Task: estimate the SevenNet-l3i5 (machine-learned potential) result for Mg2NF (I41/amd).
Answer: V/N 11 Å³ per atom
Measurements on it find a volume of 11.00 Å³/atom (diffraction).

Task: estimate the r2SCAN result for Hf₂Ta₆SiGe₃ (C2).
Answer: V/N 17 Å³ per atom

Q: What does r2SCAN give for Y₂FeNiGe₄ (Amm2)?
A: The V/N is 18 Å³ per atom.

Task: estimate the r2SCAN result for TiTa3Nb2Ge3 (R3).
Answer: V/N 18 Å³ per atom

Q: What does PET-OMAD-S (machine-learned potential) give for Al (Fm-3m)?
A: The V/N is 16 Å³ per atom.
As measured, it has a volume of 16.60 Å³/atom (diffraction).

Task: estimate the PBEsol result for AgCu (P4/mmm).
Answer: V/N 14 Å³ per atom

Q: What does PET-OMAD-S+D3(BJ) (machine-learned potential) give for GaAl3As2Sb2 (Pm)?
A: The V/N is 25 Å³ per atom.

Q: What does PBEsol give for BaAgPb₆ (P4/mmm)?
A: The V/N is 32 Å³ per atom.

Task: estimate the PBEsol result for Ba₄CuAu₃As₄ (Imm2).
Answer: V/N 26 Å³ per atom

Q: What does PBEsol give for Ca₃CdZn₂N₂As₂ (Pm)?
A: The V/N is 18 Å³ per atom.

Task: estimate the SevenNet-0 (machine-learned potential) result for MgLa₂Y (P4mm).
Answer: V/N 33 Å³ per atom

Task: estimate the LDA result for Hf₃AlN (Cmcm).
Answer: V/N 16 Å³ per atom

Q: What does PBEsol give for Ba₅Mg (P4/mmm)?
A: The V/N is 52 Å³ per atom.

Task: estimate the PBEsol result for BaMgCu (P4/nmm).
Answer: V/N 28 Å³ per atom

Task: estimate the r2SCAN result for Ga₂AlP₂Sb (Cm).
Answer: V/N 23 Å³ per atom

Task: estimate the PET-OMat-S (machine-learned potential) result for BaIrAl₄ (Pmma).
Answer: V/N 22 Å³ per atom

Task: estimate the r2SCAN result for NbCo₂Ni (R3̄m) (remark: doubtful).
Answer: V/N 12 Å³ per atom

Q: What does PBEsol give for NiAu₂Sb₆ (P3̄1m)?
A: The V/N is 24 Å³ per atom.

Task: estimate the rVV10 result for LuSbI₆ (C2).
Answer: V/N 41 Å³ per atom

Task: estimate the r2SCAN result for Zr₇TaC₄ (P3m1).
Answer: V/N 17 Å³ per atom

Task: estimate the r2SCAN result for orthorhombic antiperovskite Ca₃SiO (Pnma).
Answer: V/N 21 Å³ per atom
As measured, Ca3SiO (Pnma) has a volume of 20.98 Å³/atom (diffraction).

Task: estimate the r2SCAN result for Mg₄La₄Bi₃SbO₂ (Amm2).
Answer: V/N 24 Å³ per atom

Task: estimate the r2SCAN result for calcium iridate (R3̄).
Answer: V/N 13 Å³ per atom
Experiment gives CaIrO3 (Cmcm) a volume of 11.30 Å³/atom (100 K, diffraction).

Task: estimate the r2SCAN+rVV10 result for AuCoF₆ (P1̄).
Answer: V/N 13 Å³ per atom

Task: estimate the PBEsol result for Ca₂HfO₄ (Pbam).
Answer: V/N 13 Å³ per atom

Q: What does PBEsol give for Be₂HgZnS₄ (Cm)?
A: The V/N is 18 Å³ per atom.

Task: estimate the PBEsol result for KTiO₆I (P312).
Answer: V/N 15 Å³ per atom

Q: What does r2SCAN+rVV10 give for ordered HfS₁.₂Se₀.₈ (C2/m)?
A: The V/N is 24 Å³ per atom.

Q: What does PBEsol give for Nb2RuTe4 (C2/m)?
A: The V/N is 22 Å³ per atom.

Task: estimate the PBEsol result for CsHgBrI₂ (P2₁/m).
Answer: V/N 45 Å³ per atom

Q: What does r2SCAN give for CuIrS2 (R-3m)?
A: The V/N is 18 Å³ per atom.

Task: estimate the r2SCAN result for MgTaGe (P4/nmm).
Answer: V/N 19 Å³ per atom